Computed values

| formula | symmetry | system | functional | atomic volume [Å^3/atom] | expt. |
|---|---|---|---|---|---|
| RbSrLaMoO6 | F-43m | - | LDA | 15.0 | - |
| L11 NiCu | - | - | LDA | 10.4 | - |
| Ca2SrTi3O9 | Amm2 | under uniaxial strain of -1.5% in the [100] direction | GGA-PBEsol | 11.5 | - |
| NaCuF2 | P4/mmm | - | LDA | 11.0 | - |
| VGe2Sb | R3m | - | MACE-MPA-0 (machine-learned potential) | 19.8 | - |
| germanium telluride | F-43m | - | GGA-PBEsol | 37.9 | GeTe (Fm-3m): volume = 27.16 Å³/atom (diffraction) |
| Ge5Si2C | P3m1 | under biaxial strain of +1% in the (0001) plane | LDA | 19.2 | - |
| K2HgAs | P63/mmc | - | PET-MAD-S 1.6 (machine-learned potential) | 31.5 | - |